Simulation summary

1. Mg$_8$Pt$_4$Pd$_2$ZnIn (space group P2/m): HSE06 calculated band gap E$_g$ 0.00 eV
2. Ge$_2$SnSiP$_4$ (space group I$\bar{4}$): HSE06 calculated band gap E$_g$ 0.00 eV
3. AlSeCl (space group Pmmn): rev-vdW-DF2 (remark: doubtful: two programs disagree under rev-vdW-DF2) calculated band gap E$_g$ 1.16 eV
4. FeCo3Pd (space group P-1), P-1 order with 75% unlike pairs: HSE06 calculated band gap E$_g$ 0.00 eV
5. Sc$_3$IrO$_6$ (space group R$\bar{3}$): GW (G0W0 from r2SCAN) calculated band gap E$_g$ 3.92 eV
6. ordered MnSi$_{0.5}$Ge$_{0.5}$ (space group P2$_1$): HISS calculated band gap E$_g$ 0.00 eV
7. Ta$_6$FeBi$_2$ (space group P$\bar{6}$2m), in the unit cell of Zr$_6$FeBi$_2$: r2SCAN+rVV10 calculated band gap E$_g$ 0.00 eV
8. Fe$_2$PdMn$_6$ (space group C2/m), in the unit cell of Fe$_2$PdNi$_6$: r²SCAN (remark: doubtful) calculated band gap E$_g$ 0.00 eV
9. GaAl$_5$SbAs$_5$ (space group Pmm2): HSE06 calculated band gap E$_g$ 1.67 eV
10. ordered Hf$_{0.5}$Zr$_{0.5}$O$_2$ (space group P4/nmm): TPSSh calculated band gap E$_g$ 4.52 eV
11. TaP$_2$ (tantalum diphosphide) (space group P6/mmm): SCAN calculated band gap E$_g$ 0.00 eV
12. 4H-ZnS (space group P63mc): LDA calculated band gap E$_g$ 2.00 eV; vs lab value: band gap 3.85 eV (4H)
13. layered perovskite strontium pyroniobate (space group Cmc2$_1$), -3% uniaxial deformation along [100], cell otherwise fixed: HSE06 calculated band gap E$_g$ 4.34 eV; vs lab value: unstrained Sr2Nb2O7 (layered perovskite, Cmc21): band gap 4.0 eV
14. monoclinic MgMn3SSeTe2 (space group Cm): HSE06 calculated band gap E$_g$ 1.81 eV
15. ScGe2SbTe5 (space group P3m1): M11 calculated band gap E$_g$ 3.83 eV
16. C$_{10}$H$_4$Cl$_5$NO$_2$S (space group P$\bar{1}$): r2SCAN+D3(BJ) calculated band gap E$_g$ 2.37 eV
17. ordered Hf$_{0.75}$Zr$_{0.25}$S$_2$ (space group R$\bar{3}$m): HSE06+D3(BJ) calculated band gap E$_g$ 1.68 eV
18. CsNaTa2O6 (space group Amm2): PBEsol (remark: doubtful) calculated band gap E$_g$ 2.25 eV
19. B2Al5P7 (space group R3m), at 8 GPa: optPBE-vdW calculated band gap E$_g$ 1.00 eV
20. ordered PbGe$_{0.75}$Sn$_{0.25}$ (space group Amm2), under 1 GPa: OFR2 calculated band gap E$_g$ 0.00 eV
21. Li$_2$HgSiS$_2$Se$_2$ (space group C2): PBEsol+D3 calculated band gap E$_g$ 2.23 eV
22. Mg$_2$Sc$_3$MnS$_8$ (space group R$\bar{3}$m): HSE12 calculated band gap E$_g$ 0.00 eV
23. Ge$_2$ZrSnO$_6$ (space group P4/mmm): WC calculated band gap E$_g$ 1.29 eV
24. ScGeTe$_4$ (space group Cmc2$_1$), under 6 GPa: LDA calculated band gap E$_g$ 0.00 eV
25. PbGe$_3$ (space group P$\bar{4}$m2), ε$_{biax}$ = -0.5% in the (110) plane: WC calculated band gap E$_g$ 0.00 eV
26. NiZn$_2$Ga (space group P6$_3$/mmc): vdW-DF-cx calculated band gap E$_g$ 0.00 eV
27. Lu$_3$IrO$_6$ (space group R$\bar{3}$): B3PW91 calculated band gap E$_g$ 4.18 eV
28. Ga$_5$H$_9$ (space group I4mm), under 2 GPa: GW (G0W0 from PBEsol) calculated band gap E$_g$ 3.33 eV
29. K$_2$PbCl$_4$ (potassium tetrachloroplumbate(II)) (space group C2/m), in the unit cell of Rb$_2$PbCl$_4$: PBEsol calculated band gap E$_g$ 3.12 eV
30. D03 Ni$_3$Sn: HSEsol calculated band gap E$_g$ 0.00 eV; vs lab value: Ni3Sn (P63/mmc): band gap 0 eV (a metal, no gap)
31. ZnIn4Sb4S (space group R3m): HSE06 calculated band gap E$_g$ 0.24 eV
32. SrPtCl$_6$ (space group R$\bar{3}$m), in the unit cell of SrPtBr$_6$: TASK calculated band gap E$_g$ 2.44 eV